Calculated properties

Formula & Space group & expt. & Method & Remark & Formation energy [eV/atom] \\
\hline
cubic BaTiO3 & Pm-3m & BaTiO3 (P4mm): formation enthalpy -1660 kJ/mol (298 K, Barin's thermochemical tables) & PBEsol & - & -3.26 \\
BiCsP$_{2}$Se$_{6}$ & P2$_{1}$, no. 4 & - & r2SCAN & doubtful: it includes the strain energy of another functional's geometry & -0.51 \\
B2 IrZr & - & - & MACE-MPA-0 (machine-learned potential) & - & -0.76 \\
Al2AsP & Imm2 & - & PBEsol & - & -0.10 \\
HfO$_{8}$SiZr$_{2}$ & Cmmm, no. 65 & - & MACE-MPA-0 (machine-learned potential) & - & -3.25 \\
CNRuW & P6$_{3}$mc, no. 186 & - & PBEsol & - & 0.17 \\
MgAg3 & Cmmm & - & AM05 & doubtful: it includes the strain energy of another functional's geometry & -0.10 \\
GeSiTi & F222, no. 22 & - & LDA & doubtful: it includes the strain energy of another functional's geometry & -0.57 \\
Al$_{4}$Fe$_{3}$Sn$_{6}$ & P6$_{3}$/mmc, no. 194 & - & PBE & - & 0.10 \\
GeNi$_{2}$Si & P2$_{1}$, no. 4 & - & PET-OMat-S (machine-learned potential) & - & -0.26 \\
SiSn & P6$_{3}$/mmc, no. 194 & - & MS2 & doubtful: it includes the strain energy of another functional's geometry & 0.49 \\
O$_{5}$TaV & C2/m, no. 12 & - & PBE & - & -2.49 \\
Ga3V3P8 & P-6 & - & PBEsol & - & -0.02 \\
SbGe2BiSe5 & P3m1 & - & r2SCAN & doubtful: it includes the strain energy of another functional's geometry & -0.22 \\
Si$_{4}$Ta$_{3}$Zr & Pmm2, no. 25 & - & r²SCAN+rVV10 & doubtful: it includes the strain energy of another functional's geometry & -0.30 \\
As$_{2}$Ga$_{4}$PSb & P$\bar{4}$2m, no. 111 & - & PET-OMat-S (machine-learned potential) & - & -0.27 \\
CdNa$_{2}$O$_{4}$Sn & P$\bar{6}$m2, no. 187 & - & MACE-MPA-0 (machine-learned potential) & - & -1.48 \\
SiGe9 & R3m & - & WC & - & 0.01 \\
SnSi3O8 & Cmmm & - & PBE & doubtful: it includes the strain energy of another functional's geometry & -2.20 \\
PtS$_{2}$Se$_{2}$Ti & P2/m, no. 10 & - & PBE+D3(BJ) & - & -0.76 \\
Cr$_{2}$La$_{4}$O$_{19}$Os$_{4}$ & I222, no. 23 & - & PBE+U & - & -2.49 \\
CrNdO$_{6}$Te & P$\bar{3}$1c, no. 163 & - & PBE+U & - & -2.52 \\
iron(II) sulfide & P4/nmm, no. 129 & FeS (α, P-62c): formation enthalpy -100 kJ/mol, or -0.5182 eV/atom (298 K) & LDA & - & -0.75 \\
silicon carbide & P6$_{3}$/mmc, no. 194 & SiC (cubic, beta, F-43m): formation enthalpy -65.3 kJ/mol (298.15 K) & r2SCAN & doubtful: it includes the strain energy of another functional's geometry & 0.50 \\